orthorhombic chromium(III) vanadate (Cmcm), ε = -1.5% along [001], all other strain components zero by HSE06 hybrid DFT → largest spin moment on one atom 2.851 μB [expt.: unstrained CrVO4 (Cmcm): ordered moment = 2.1 μB (powder, for Cr, 4.2 K, low-resolution neutron diffraction)]
Mn2PF (Pm) by HSE06 hybrid DFT (remark: doubtful: differences from other cells or methods may come from unequal k-meshes, smearings or other settings) → largest spin moment on one atom 4.046 μB
manganous carbonate (R-3c), at p = 5 GPa by DFT (PBEsol) → largest spin moment on one atom 4.483 μB [expt.: MnCO3 (calcite, R-3c) at ambient pressure: ordered moment = 5 μB (for Mn)]
Cr2Rh2O7 (Fd-3m) by r2SCAN meta-GGA → largest spin moment on one atom 2.620 μB
YCoAl4 intermetallic (Cmcm) by DFT (PBE) → largest spin moment on one atom 0.000 μB
Mn4SeTe3 (Pmm2), +3.6% shear strain between [100] and [001] by vdW-DF-cx → largest spin moment on one atom 3.818 μB
calcium nickel tungsten oxide (Ca2NiWO6) (Fm-3m) by LDA+U → largest spin moment on one atom 1.649 μB [expt.: Ca2NiWO6 (P21/c): ordered moment = 1.94 μB (for Ni, 10 K, neutron powder diffraction)]
WRe3Se2Te6 (P3m1) by WC (remark: doubtful) → largest spin moment on one atom 0.252 μB
nickel technetium oxide (Ni2Tc2O7) (I41/amd) by r2SCAN meta-GGA → largest spin moment on one atom 1.680 μB
LiGdPt6O8 (Pm-3) by PBE+U → largest spin moment on one atom 6.840 μB
gold cobalt gallium fluoride (Au2CoGaF7) (Imma) by r2SCAN meta-GGA → largest spin moment on one atom 2.800 μB
cerium silver germanide (CeAg2Ge2) (I4/mmm) by r2SCAN meta-GGA → largest spin moment on one atom 0.905 μB [expt.: ordered moment = 1.23 μB (single crystal, for Ce, 1.5 K, single-crystal neutron diffraction)]
NiO (R-3m), +1% biaxial strain in the (11-20) plane by DFT (PBEsol) → largest spin moment on one atom 1.269 μB, energy relative to the unstrained cell 1.503 meV/atom, mean in-plane stress, positive in tension 2.943 GPa [expt.: unstrained NiO (rhombohedral, R-3m): ordered moment = 2 μB (for Ni, neutron diffraction)]
MnGa4 intermetallic (Im-3m) by r2SCAN meta-GGA → largest spin moment on one atom 2.002 μB [expt.: ordered moment = 0.8 μB (cubic PtHg4 type, for Mn, 1.5 K, neutron powder diffraction)]
BaMn2Bi2 intermetallic (I4/mmm), with the lattice vectors of BaMn2Sb2 by DFT (PBEsol) → largest spin moment on one atom 3.557 μB [expt.: unstrained BaMn2Bi2 (ThCr2Si2-type, I4/mmm): ordered moment = 3.83 μB (single crystal, for Mn, 4 K, single-crystal neutron diffraction)]
barium lanthanum manganese oxide (Ba2La2MnO6) (I4/mmm), ε = -1.5% along [110], all other strain components zero by DFT (PBEsol) → largest spin moment on one atom 3.420 μB, energy relative to the unstrained cell 2.458 meV/atom, uniaxial stress, positive in tension -2.908 GPa
BaYCr3O7 (Cmm2) by r2SCAN meta-GGA → largest spin moment on one atom 2.910 μB
CaFe2Si4O12 (C2) by optB88-vdW (remark: not the ground state) → largest spin moment on one atom 4.032 μB
manganous oxide (R-3m), biaxially strained by -3% in the (0001) plane by PBEsol+U → largest spin moment on one atom 4.497 μB [expt.: unstrained MnO (NaCl type, rhombohedrally distorted, R-3m): ordered moment = 4.7 μB (for Mn)]
GdLiAl3 (I4mm) by DFT (PBEsol) → largest spin moment on one atom 6.837 μB
lithium manganese fluoride (LiMn2F7) (C2/c) by PBE+U → largest spin moment on one atom 3.870 μB
EuVO4 (I41/amd) by DFT (PBEsol) → largest spin moment on one atom 5.986 μB
Eu2Co3Ga10 intermetallic (P4/mbm) by PBE+U → largest spin moment on one atom 6.690 μB
TiVO4 (I-4m2), -2.4% uniaxial strain along [001] by DFT (PBE) → largest spin moment on one atom 0.961 μB, energy relative to the unstrained cell 2.031 meV/atom, uniaxial stress, positive in tension -2.371 GPa